Simulation summary

| compound | space group | case | measured | theory | remark | result |
|---|---|---|---|---|---|---|
| SiGeC$_{14}$ | Imm2 | - | - | PBE | - | theoretical energy gap 1.6 eV |
| SnSi$_3$C$_4$ | P-43m | - | - | PBEsol | - | volume per atom 12 Å3/atom |
| Li5AgO2S | P4/mmm | +1.5% uniaxial strain along [100] | - | PBEsol | doubtful | average electron effective mass 0.73 mₑ |
| PdPtGe$_2$ | P4mm | - | - | MACE-MPA-0 (machine-learned potential) | - | wavenumber of the lowest-lying optical phonon at the Brillouin zone centre (negative if imaginary) 70.17 cm⁻¹ |
| CdHgSSe | R3m | -3% biaxial strain in the (0001) plane | - | PET-MAD-S 1.6 (machine-learned potential) | - | ΔE vs. the undeformed cell 13.33 meV per atom; avg. in-plane stress (+ = tension) -2.611 GPa |
| SrHfFe2Ga10 | Pmmm | - | - | LDA | - | volume per atom 16 Å3/atom |
| Li5Cl4Br | R-3m | - | - | PBE | - | direction-averaged hole mass m$_h$ (harmonic mean) 0.839 mₑ; shear modulus (VRH average) 21.16 GPa; Young's modulus E in the Hill approximation 51.53 GPa; c$_{11}$ 60.48 GPa; c$_{12}$ 16.81 GPa |
| CuCo2 | C2/m | - | - | EAM (force field) | - | wavenumber of the lowest-lying optical phonon at the Brillouin zone centre (negative if imaginary) 121.4 cm⁻¹ |
| Mg$_7$PbSe$_6$Te$_2$ | Amm2 | +2.4% uniaxial strain along [001], other dimensions held | - | PBEsol | - | average electron effective mass 0.59 mₑ |
| B-phase vanadium dioxide | - | - | - | LDA+U | - | density of states within about 0.4 eV of the Fermi energy 0.190 states/eV per atom; spin polarization around the Fermi energy 99.63 %; maximum local spin moment 1.077 Bohr magnetons |
| Ga2AlP3 | Cm | - | - | LDA | - | theoretical energy gap 1.4 eV |
| Ga$_3$AlN$_4$ | Cm | +3% biaxial strain in the (100) plane | Al0.25Ga0.75N (alloy, amorphous): optical gap = 4.1 eV (film, from transmission cutoff near 300 nm, UV-visible transmission) | HSE06@PBE | - | theoretical energy gap 3.0 eV |
| LaSO | Cmce | - | - | PBEsol | - | average electron effective mass 0.63 mₑ |
| SnHfO4 | Cmmm | - | - | PBEsol | - | shear modulus (VRH average) 96.16 GPa; Young's modulus E in the Hill approximation 249.8 GPa |
| Sn$_5$Ge$_4$Pb | R3m | - | - | GFN1-xTB (tight binding) | - | bulk modulus B 54 GPa |
| Pt3Cd4 | C2/m | -1.5% biaxial strain in the (001) plane | - | PBEsol | - | theoretical energy gap 0.0 eV |
| Zr$_4$Al$_3$C$_6$ | P6$_3$/mmc | -1% uniaxial strain along [11-20] | - | PET-OMat-S (machine-learned potential) | - | ΔE vs. the undeformed cell 1.359 meV per atom; uniaxial normal stress (compression negative) -3.549 GPa |
| LuAlTa$_2$O$_8$ | P2 | on the lattice of LuScTa2O8 | - | r2SCAN0 | - | theoretical direct gap E$_g$,dir 6.423 eV |
| GdScTe2 | R-3m | - | - | SevenNet-0 (machine-learned potential) | - | bulk modulus B 59 GPa |
| LiAu$_2$ | P6/mmm | - | - | PBEsol | doubtful | volume per atom 17 Å3/atom |
| Tm$_2$CoIn$_8$ | P4/mmm | - | - | PBE | - | cell length a 4.584 Å; c-axis length 12.14 Å |
| SnGeO$_4$ | Pmn2$_1$ | -2% uniaxial strain along [100] | - | PET-OMAD-S (machine-learned potential) | - | ΔE vs. the undeformed cell 4.501 meV per atom; uniaxial normal stress (compression negative) -6.775 GPa |
| In$_2$GaAlSb$_4$ | Pmm2 | - | - | r2SCAN+D3(BJ) | - | bulk modulus B 51 GPa |
| Zr$_3$Si$_3$N$_8$ | R3 | -1.2% biaxial strain in the (0001) plane | - | PET-OMat-S (machine-learned potential) | - | volume per atom 12 Å3/atom |
| Cu$_2$InAlSe$_4$ | I-4 | -1.5% uniaxial strain along [100] | - | PBEsol | - | c-axis length 11.39 Å; crystal density 5.368 g/cm³; mean distance to the closest neighbouring atom 2.421 Å; shortest bond length from Se to its first coordination sphere 2.389 Å; longest Se–X distance (X = first-shell neighbor) 2.603 Å; average lateral strain 0.592 % |
| Al2NP | P-4m2 | +1.6% biaxial strain in the (110) plane | - | PBE | - | out-of-plane strain ε$_⊥$ for the (110) orientation -1.467 % |
| ScCu$_2$ | I4/mmm | +0.8% biaxial strain in the (001) plane | - | PET-MAD-S 1.6 (machine-learned potential) | - | wavenumber of the lowest-lying optical phonon at the Brillouin zone centre (negative if imaginary) 153.3 cm⁻¹ |
| lithium aluminum hydride | P-43m | +1.5% biaxial strain in the (110) plane | - | rSCAN | - | theoretical energy gap 4.3 eV |
| HgZnSe$_2$ | R3m | - | - | PBEsol | - | volume per atom 26 Å3/atom |
| Na2NbBiO6 | R3 | - | - | PBEsol | doubtful | average electron effective mass 0.59 mₑ |
| CrTi$_2$HfN$_4$ | P2/m | -0.8% biaxial strain in the (001) plane | - | LDA | - | density of states within about 0.2 eV of the Fermi energy 0.435 states/eV per atom; spin polarization around the Fermi energy -10.16 %; maximum local spin moment 1.294 Bohr magnetons; ΔE vs. the undeformed cell 2.199 meV per atom; avg. in-plane stress (+ = tension) -4.584 GPa |
| Sr2ZnWO6 | Fm-3m | at 2 GPa | Sr2ZnWO6 (Fm-3m) at ambient pressure: volume = 12.59 Å³/atom (diffraction) | rev-vdW-DF2 | - | volume per atom 13 Å3/atom |